GeSc2Se2Te2 [R3m], biaxially strained by +1% in the (0001) plane by r2SCAN meta-GGA => density of states N(E) averaged over approximately E_F ± 0.2 eV 0.205 states/eV per atom
LiInO2 (lithium indium oxide) [P4/mmm], under 20 GPa pressure by DFT-LDA => density of states N(E) averaged over approximately E_F ± 0.2 eV 0.051 states/eV per atom
Fe2Co3Pt3 intermetallic [P-4m2], +2.4% uniaxial deformation along [001] by DFT (PBEsol) => density of states N(E) averaged over approximately E_F ± 0.2 eV 0.856 states/eV per atom, near-E_F spin polarization -58.01 %, max. atomic spin moment m_s 2.955 μB
MgLi2 intermetallic [Fd-3m] by DFT (PBEsol) => density of states N(E) averaged over approximately E_F ± 0.2 eV 0.522 states/eV per atom
BaCoSO [Cmcm], biaxially strained by -1% in the (100) plane by DFT (PBE) => density of states N(E) averaged over approximately E_F ± 0.2 eV 0.504 states/eV per atom, max. atomic spin moment m_s 2.206 μB, E_strained − E_unstrained 1.605 meV atom⁻¹, half-trace of the in-plane stress tensor (compression negative) -1.315 GPa; vs lab value: BaCoSO (Cmcm): ordered moment 2.75 μB (for Co, at 3.5 K, by neutron diffraction, on a powder)
alpha-Hf by DFT (PBEsol) => density of states N(E) averaged over approximately E_F ± 0.2 eV 0.813 states/eV per atom, mean Fermi velocity ⟨v_F⟩ 3.798 10⁵ m/s
TaNbC2 (tantalum niobium carbide) [P4/mmm], +0.75% uniaxial deformation along [110] by WC => density of states N(E) averaged over approximately E_F ± 0.2 eV 0.340 states/eV per atom, mean Fermi velocity ⟨v_F⟩ 8.520 10⁵ m/s, E_strained − E_unstrained 1.084 meV atom⁻¹, uniaxial tensile stress (negative in compression) 4.291 GPa
LiCu intermetallic [R-3m], in the LiZn lattice by PBE+D3 => density of states N(E) averaged over approximately E_F ± 0.2 eV 0.354 states/eV per atom